formula; symmetry; case; theory; remark; result; expt.
monoclinic nickel selenide NiSe; C2/m, No. 12; -; r²SCAN+rVV10; -; formation energy -0.2 eV atom⁻¹; NiSe (phase not stated): formation enthalpy -74.893 kJ/mol
wurtzite MnO; -; -; r²SCAN+U; -; volume 13 Å3/atom; volume 13.26 Å³/atom (diffraction)
trigonal zinc indium tin oxide ZnIn2SnO6; P-3m1, No. 164; -; r²SCAN+rVV10; -; formation energy -1.7 eV atom⁻¹; -
tetragonal lithium magnesium zinc phosphide Li2MgZnP2; P-4m2, No. 115; (100)-oriented surface; DFT (r2SCAN); -; ionisation energy 4.2 eV; -
cubic RbAu intermetallic; Fm-3m, No. 225; -; DFT (r2SCAN); -; volume 42 Å3/atom; RbAu (Pm-3m): volume 34.64 Å³/atom (diffraction)
triclinic nickel manganese oxide Ni7Mn23O40; P-1, No. 2; -; r²SCAN+U; -; "G-modulus 55 GPa; modulus of elasticity in tension 148 GPa"; -
monoclinic N5 P3; P21/c, No. 14; -; a learned potential, on a structure that the potential relaxed and DFT didn't; -; "V_MLIP (MLIP-relaxed geometry, not DFT-relaxed) 10.95 Å3/atom; MLFF formation energy E_form of the MLFF-optimised structure without DFT re-optimisation -0.279 eV atom⁻¹; machine-learned force field energy above the hull of competing phases (MLFF-optimised geometry, not optimised by DFT) 38 meV per atom"; "N5 P3 (Imm2): volume 9.25 Å³/atom (diffraction); N5 P3 (phase not stated): formation enthalpy -298 kJ/mol, or -0.386 eV/atom"
cubic platinum gold chromium oxide PtAu2CrO6; Pn-3, No. 201; -; r²SCAN+U; the magnetic order is undecided; net magnetic moment μ 0.0 μ_B/atom; -